Within rev-vdW-DF2, rhombohedral PbSi4CGe4 (R3m) (at a pressure of 2 GPa) is found to have a mean atomic volume of 20.2 Å^3/atom. tetragonal AgO4I (I-42m) (+1% equibiaxial strain in (001)) was studied in vdW-DF-C09 (remark: without LO-TO splitting), where its highest Γ-point phonon frequency equals 659 cm^-1. Within DFT (PBEsol), B2 AuZn is found to have a mean atomic volume of 15.2 Å^3/atom. Experiment gives it a volume of 16.23 Å³/atom (diffraction). Within r2SCAN meta-GGA, cubic AlN (F-43m) (uniaxial [111] strain of +1.5%) is found to have a mean atomic volume of 10.5 Å^3/atom. When unstrained AlN (P63mc) is measured, the volume is 10.43 Å³/atom (diffraction).